DFT results

r2SCAN+U gives NbMoO2F4 (P-1) a formation energy of -2.96 eV/atom.
r2SCAN+rVV10 predicts that CuSe2O5 (#15) has a largest atomic moment of 0.66 μB, a magnetisation of 0.00 T and a lead of parallel spins over the best other order of -42 meV per magnetic atom. As measured, it has an ordered moment of 0.52 μB (monoclinic, single crystal, for Cu, 6 K, single-crystal neutron diffraction).
HSE06 predicts that BiEuO4 (#13) has a band gap by HSE06 of 2.04 eV.
r2SCAN predicts that Hf2LaCsS6 (#12) has a density of 4.09 g/cm³ and an energy above competing phases of 12 meV/atom.
r2SCAN gives ZnLi2SiS4 (#82) (remark: without LO-TO splitting) a highest zone-center phonon frequency of 510 cm-1.
QSGW gives AuKF4 (#140) a least direct gap by QSGW of 8.66 eV.
a study of an altermagnet's splitting in HSE06 (with r2SCAN+U's k-mesh correction) predicts that MnFe4F15 (C2/c) (remark: from a coarse k-mesh) has a mean altermagnetic splitting in HSE06 of 0.052 eV.
r2SCAN+U predicts that ReFeO4 (#109) has a volume of 10.8 Å³/atom.
r2SCAN+U fit to orders, mean field gives KVS2O8 (#148) a mean-field Curie temperature by the fit to orders of 4 K.
r2SCAN predicts that NaNH2 (#93) has a density of 1.31 g/cm³, an energy above competing phases of 6 meV/atom and a cohesive energy of 3.04 eV/atom. Measurements on NaNH2 (Fddd) find a density of 1.39 g/cm³ (298 K).
r2SCAN+U+rVV10 predicts that FeTl2LiCl6 (#127) has a formation energy of -1.30 eV/atom.
r2SCAN gives ThSe2O6 (#58) a formation energy of -1.92 eV/atom.